24H-CdI2 (P3m1): theory against experiment

Lattice constant a. Calculations give 4.258 Å with r²SCAN+D3(BJ). Experiment gives 4.24 Å (diffraction).

Lattice constant c. Calculations give 82.87 Å with r²SCAN+D3(BJ). In the lab it is 88.8 Å (diffraction).

Volume. Calculations give 35.42 Å³/atom with PBE+D3(BJ), 35.77 Å³/atom with CHGNet 0.3.0+D3(BJ) (machine-learned potential), 36.14 Å³/atom with r²SCAN+D3(BJ) and 37.57 Å³/atom with optB88-vdW. Measurements give 35.47 Å³/atom (diffraction) and 35.45 Å³/atom (diffraction).